DFT results

cubic Tl$_2$TeCl$_6$ (Fm$\bar{3}$m)
functional: HSE06 hybrid DFT
theoretical minimum direct band gap: 3.43 eV

ScGe2 (Cmcm)
functional: isotropic Eliashberg theory in r²SCAN
r2SCAN-based critical temperature within the isotropic Migdal–Eliashberg formalism: 1.2 K
experiment: superconducting temperature 1.3 K

SrPdC3 (P6/mmm)
functional: anisotropic Eliashberg theory in PBEsol
critical temperature within the anisotropic Migdal–Eliashberg formalism: 0.5 K

monoclinic LiH$_2$Cl$_3$ (C2/c)
functional: DFT-LDA
TDDFT absorption depth at 30.4 nm: 328.8 nm
TDDFT absorption depth at 58.4 nm: 13.0 nm
R(30.4 nm) from TDDFT: 0.26 %
R(58.4 nm) from TDDFT: 7.3 %
ratio of the absorption depth at 30.4 nm to that at 58.4 nm: 25.3

monoclinic Cs$_2$SnSe$_3$ (C2/m)
functional: r²SCAN+rVV10
wavenumber of the softest optical phonon: 15 cm^-1
highest Γ-point phonon frequency including LO–TO splitting: 283 cm^-1
frequency of Cs vibrating in phase with its periodic images: 55 cm^-1

K3BaMgSi (P-3m1)
functional: r2SCAN meta-GGA
volume per atom: 55.4 Å3/atom

sanbornite (BaSi$_2$O$_5$)
functional: r2SCAN meta-GGA
remark: without LO-TO splitting
highest Γ-point phonon frequency: 1174 cm^-1

orthorhombic RaBaPb (Pnma)
functional: HSE06 hybrid DFT
E$_{form}$: -0.58 eV atom⁻¹

tetragonal Ni$_2$BeP$_2$ (I4/mmm)
functional: r2SCAN meta-GGA
mass density: 5.07 g/cm^3
energy of cohesion: 4.03 eV atom⁻¹
total density of states (TDOS) at E$_F$: 0.379 per eV per atom

KAuF4 (I4/mcm)
functional: DD-r²SCANH with spin-orbit coupling
energy by which the lowest direct gap exceeds the band gap with the DD-r2SCANH functional: 0.01 eV

hexagonal Zr$_6$ReBi$_2$ (P$\bar{6}$2m)
functional: r2SCAN meta-GGA
volume per atom: 22.8 Å3/atom

orthorhombic AuAlSe$_2$ (Ibam)
functional: r²SCAN+D4
electron effective mass: 0.34 m0

orthorhombic KWO$_2$N (Pmc2$_1$)
functional: r²SCAN+rVV10
ε(0): 22.3

cubic KMgCl$_3$ (Pm$\bar{3}$m)
functional: r²SCAN+rVV10
mass density: 2.34 g/cm^3
decomposition energy (negative if stable): 24 meV atom⁻¹
energy of cohesion: 3.60 eV atom⁻¹
experiment: KMgCl3 (phase not stated): density 2.2 g/cm³

orthorhombic In$_4$As$_2$Se$_3$ (Imm2)
functional: r²SCANh
theoretical E$_{gap}$: 1.01 eV

monoclinic PClO$_3$ (P2$_1$)
functional: r²SCAN+rVV10
E$_{form}$: -1.43 eV atom⁻¹

Pb2ZnWO6 (R3)
functional: r2SCAN meta-GGA
ω$_{max}$(Γ) without LO-TO splitting: 815 cm^-1
frequency of the most intense Raman mode in the 120–400 cm⁻¹ range: 383 cm^-1
differential Raman cross-section per unit volume of the most intense peak between 120 and 400 cm⁻¹: 421.5 10⁻⁹ per cm and steradian
total Raman efficiency S$_{tot}$ in the 120–400 cm⁻¹ window without LO lines: 1337.3 10⁻⁹ per cm and steradian
integrated intensity of the strongest Raman peak between 120 and 400 cm⁻¹ relative to the whole spectrum: 10 %

hexagonal K$_3$Ba$_3$AsP$_2$ (P$\bar{6}$2m)
functional: r²SCAN+rVV10
wavenumber of the lowest optical phonon at the Γ point: 48 cm^-1
highest Γ-point phonon frequency including LO–TO splitting: 229 cm^-1
mean polar phonon frequency: 64 cm^-1

tetragonal BaCdAlH (P4/nmm)
functional: rev-vdW-DF2
magnetization M: 0.00 μB per atom

NaTiON (Pbcm)
functional: r2SCAN meta-GGA
magnetization M: 0.00 μB per atom

cubic Sr$_2$AuAs (Fm$\bar{3}$m)
functional: r²SCAN+rVV10
E$_{form}$: -1.10 eV atom⁻¹

orthorhombic ScSBr (Pmmn)
functional: r²SCAN with independent particles and HSE06's gap, where absorption reaches 1 per μm
threshold energy hν for an absorption coefficient of 1 per micron: 3.37 eV

CoTe2 (Pnnm)
functional: DFT (PBEsol)
magnetization M: 0.07 μB per atom

BeAlB (F-43m)
functional: r2SCAN meta-GGA
volume per atom: 10.1 Å3/atom

orthorhombic SrAgHg (Imm2)
functional: PET-OMAD
MLIP-predicted thermal pressure coefficient αK_T at room temperature: 2.33 MPa/K

Cs3Pb2F7 (C2/c)
functional: HSE06 hybrid DFT
theoretical E$_{gap}$: 4.71 eV

LaIrB (I41md)
functional: DFT (PBE)
E$_{form}$: -0.50 eV atom⁻¹

RbAgHfTe3 (P21/m)
functional: r²SCAN+rVV10
volume per atom: 31.8 Å3/atom
experiment: volume 31.51 Å³/atom (diffraction)

TlPbCl3 (R3c)
functional: DD-r²SCANH with spin-orbit coupling
energy by which the lowest direct gap exceeds the band gap with the DD-r2SCANH functional: 0.03 eV

BaMg2Cd4 (I4/mmm)
functional: r²SCAN+rVV10, from the optical spectrum
conduction-electron plasma energy: 4.65 eV

tetragonal LiZn$_{12}$ (I4/mmm)
functional: a learned potential, at 300 K with vibrations, on a structure that the potential relaxed and DFT didn't
V(300 K) from an ML potential including phonons: 15.84 Å3/atom

monoclinic NbMoO$_5$Cl (Pm)
functional: r²SCAN, of the electrons alone, at long wavelengths
n$_{max}$ − n$_{min}$: 0.172
RI: 2.088